Simulation summary

PdZnP4 (space group Pc), Au substituting for Pd, 1 in 4 | DFT (PBEsol) | length of lattice vector a 5.979 angstrom | b-axis length 4.895 angstrom | lattice parameter c 7.552 angstrom | average nearest-neighbor distance at the 6-coordinate dopant site 2.584 angstrom | volume change per atom 1.777 %
SnSSe (space group P3m1), 2D slab, number of layers: 2 | PBE+D3(BJ) | conduction-band effective mass 0.34 m_0
TaAs$_2$ (tantalum diarsenide) (space group C2/m), (0 0 1)-oriented surface, 20.2-Å-thick slab | MACE-MPA-0+D3(BJ) (machine-learned potential) | surface energy γ 2.34 J m⁻²
CuSn, (10$\bar{1}$0)-oriented film, thickness ~7 Å, Au replacing the outermost Sn atoms | DFT (PBEsol) | mean density of states in a window of roughly ±0.2 eV centred on E$_F$ 0.454 states/eV per atom
NiPdCo (space group P3m1), (11$\bar{2}$0)-oriented surface, 3.9-Å-thick slab | r2SCAN meta-GGA | work function 4.46 eV
MgSr$_2$B$_2$O$_6$ (space group C2/m), (1 0 0)-oriented surface, 8.0-Å-thick slab | HSE06@PBE | calculated minimum direct energy gap 4.771 eV [experiment: bulk MgSr2B2O6 (C2/m): optical gap 7.21 eV (single crystal, UV cut-off edge in transmission)]
Mg$_3$S$_2$Se (space group P3m1) | PW91 | calculated largest gap near E$_F$ 2.874 eV | calculated energy separation between the highest filled and lowest empty states 2.874 eV
Cd5S3Te2 (space group I-4m2), (100) surface, 4.4 Å film | DFT (PBE) | surface energy γ 0.21 J m⁻²
Hf$_4$N$_3$ (space group R3m), neutral Hf vacancy (V$_\text{Hf}$) (site 1 of 4), 28-atom cell, Hf-rich growth conditions | DFT (PBEsol) | formation energy E$_f$ 3.47 eV
CdZrN2 (space group R-3m) | DFT (PBEsol) | formation energy from the elements -0.82 eV per atom
TaIrTe4 (space group Pmn21), sheet, 1 layer | DFT (PBEsol) | work function 4.32 eV
Al$_2$Ba (space group Fd$\bar{3}$m), neutral interstitial C atom (C$_\text{i}$), 24-atom cell, Al-rich growth conditions | DFT (PBEsol) (remark: doubtful) | formation energy E$_f$ 1.15 eV
SnSe$_2$ (stannic selenide) (space group Fd$\bar{3}$m), (0 0 1)-oriented surface, 5.5-Å-thick slab | DFT (PBE) | ionization potential (IP) 5.52 eV
Ga$_2$NAs (space group P3m1), (11$\bar{2}$0)-oriented surface, 3.6-Å-thick slab | PBE+D3(BJ) | electron affinity (EA) 3.08 eV
alpha-Ir$_2$CeSi$_2$, (1 0 0)-oriented surface, 8.1-Å-thick slab | DFT (PBEsol) | work function 4.33 eV
Sc$_4$O$_3$SeS$_2$ (space group C2) | DFT (PBE) | formation energy from the elements -2.44 eV per atom